First-principles data

formula  symmetry  case  measured  functional  remark  result
CoZnO2  P-4m2  -  -  PBEsol  -  lattice constant a 3.157 Å; lattice constant c 4.584 Å
phenacite-type Ge₃N₄  -  Bi_Ge, 1 in 12  -  PBE0  -  calculated gap between filled and empty levels 0.000 eV
ordered In₀.₅Ga₀.₁Al₀.₄P₀.₄As₀.₆  Pm  -  -  r2SCAN  -  hole mass (harmonic mean over directions) 0.217 m_e
HfSi(11-20) slab  P6₃/mmc  5.6 Å film  -  PBE  -  work function 4.16 eV
ordered In₀.₅Ga₀.₅As₀.₇₅P₀.₂₅  Fmm2  neutral Ga_In, under -1% of biaxial strain in the (010) plane ({100} on the underlying tetragonal axes), 32-atom cell, from the pure elements  -  PBEsol  -  formation energy -0.34 eV
S₄TaW  P-6m2  neutral V_S (next to 3 W), 24-atom cell  -  SCAN  -  density of states within about 0.4 eV of the Fermi level 0.401 states/eV per atom
CoNiPt₂(110) slab  Pmmm  8.6 Å film  -  SevenNet-0 (machine-learned potential)  -  surface energy 1.66 J/m²
Janus SSeSn  -  two-dimensional crystal, 1 layer  -  LDA  -  formation energy -0.37 eV per atom
SiTi  Cmmm  In_Si, under +0.8% of biaxial strain in the (010) plane, 1 in 16  -  PBEsol  -  substitution energy 1.33 eV
ordered Ge₀.₆₂₅Si₀.₃₇₅  P3m1  neutral Liᵢ, 32-atom cell, Ge-rich  -  r2SCAN  doubtful: it includes the strain energy of another functional's geometry  formation energy 0.25 eV
ScInN2  R-3m  neutral H interstitial, under -2% of biaxial strain in the (0001) plane ({111} on the underlying cubic axes), 28-atom cell  -  PBEsol  -  largest shift of a host atom 0.209 Å
tetragonal Pt₂Si(101) slab  -  9.8 Å film  Pt2Si (I4/mmm): work function 5.17 eV (photoemission in ultrahigh vacuum)  LDA  -  work function 5.25 eV